Simulation summary

Task: estimate the HSE06+D3(BJ) result for Bi4Ga4Se8TeS3 (Pm).
Answer: theoretical E_g^dir 0.174 eV

Task: estimate the DFT-PBEsol result for HfTiNi2Si2 (R3m).
Answer: theoretical E_g^dir 1.008 eV

Task: estimate the DFT-HSE06 result for Ag2Li2TiS4 (I-42m) (-2% uniaxial strain along [001]).
Answer: theoretical E_g^dir 3.182 eV and median optical transition energy E_med 5.900 eV

When unstrained BiOF (P4/nmm) is measured, the band gap is 3.6 eV (approximate value).
Q: What does PBEsol+D3 give for rhombohedral BiOF (R3̄m) (+4.5% shear strain between [1-100] and [0001])?
A: The theoretical E_g^dir is 2.766 eV.

Task: estimate the DFT-PBEsol result for tetragonal MgBeZn₂S₄ (I4̄2m).
Answer: theoretical E_g^dir 2.924 eV

Q: What does DFT-PBEsol give for tetragonal Rb₃NbO₄ (I4̄2m)?
A: The theoretical E_g^dir is 3.385 eV.

Task: estimate the evGW0@r2SCAN result for tetragonal Na₂ZnSnSe₄ (I4̄2m) (at 4 GPa).
Answer: theoretical E_g^dir 3.208 eV

Q: What does B3PW91 give for monoclinic Ag₂ZnSiSe₂Te₂ (C2) (+2% uniaxial strain along [100])?
A: The theoretical E_g^dir is 1.483 eV.

Task: estimate the DFT-r2SCAN result for monoclinic In₃Ga₂AlP₆ (Pm) (+6.75% shear strain between [010] and [100]).
Answer: theoretical E_g^dir 1.342 eV

Q: What does DFT-HSE06 give for monoclinic ordered CuInTe₁.₅S₀.₅ (C2) (+2.4% uniaxial strain along [001])?
A: The theoretical E_g^dir is 1.010 eV, the E(ε) − E(0) is 1.825 meV per atom and the uniaxial stress (tension positive) is 0.940 GPa.

Task: estimate the DFT-HSE06 result for tetragonal SrTe₃ (P4̄2₁m) (at 0.5 GPa).
Answer: theoretical E_g^dir 1.563 eV

Q: What does DFT (LDA) give for tetragonal ordered Cs₀.₅Rb₀.₅H (P4/mmm) (-1.2% biaxial strain in the (110) plane)?
A: The theoretical E_g^dir is 2.606 eV.

Task: estimate the DFT-PBEsol result for a freestanding sheet of B₂NSb (remark: doubtful: the gap is so narrow that the bands may be crossed or inverted).
Answer: theoretical E_g^dir 0.106 eV

Q: What does GW (G₀W₀@PBE) give for cubic Ge₃Cl₈ (F4̄3c) (at 4 GPa)?
A: The theoretical E_g^dir is 6.047 eV.

Q: What does r2SCAN+rVV10 give for Cs3RbO2 (P-4m2)?
A: The theoretical E_g^dir is 1.964 eV.

Task: estimate the DFT-HSE06 result for Pb4ZnSeTe4 (I4/mmm).
Answer: theoretical E_g^dir 1.328 eV and median optical transition energy E_med 2.615 eV

Experimentally, KTaO3 (Pm-3m) has a smallest direct gap of 4.35 eV (single crystal, spectroscopic ellipsometry).
Q: What does DD-r2SCANH give for KTaO3 (Pm-3m) (started as P4mm)?
A: The theoretical E_g^dir is 4.669 eV.

Task: estimate the DFT-HSE06 result for hexagonal RbCaLuF₆ (P6̄).
Answer: theoretical E_g^dir 9.592 eV

Task: estimate the RS-DDH result for C4H5N3O2 (P1) (at 3 GPa).
Answer: theoretical E_g^dir 4.236 eV

Q: What does DFT-HSE06 give for tetragonal RaAgSF (P4/nmm) (+3% uniaxial strain along [001], other dimensions held)?
A: The theoretical E_g^dir is 2.180 eV, the reciprocal of the direction-averaged inverse hole effective mass is 0.823 m_0, the E(ε) − E(0) is 3.865 meV per atom and the uniaxial stress (tension positive) is 1.955 GPa.

Q: What does DFT-HSE06 give for monoclinic MgAg₂SiS₂TeSe (Cc)?
A: The theoretical E_g^dir is 1.410 eV and the median optical transition energy E_med is 5.295 eV.

Task: estimate the DFT-HSE06 result for orthorhombic BaSrCdP₂ (Cmc2₁).
Answer: theoretical E_g^dir 1.595 eV

Task: estimate the HSE06+D3 result for triclinic C₁₂H₇NO₃ (P1̄) (at 2 GPa).
Answer: theoretical E_g^dir 2.856 eV

Task: estimate the DFT (LDA) result for La3CuPbS7 (P63).
Answer: theoretical E_g^dir 0.895 eV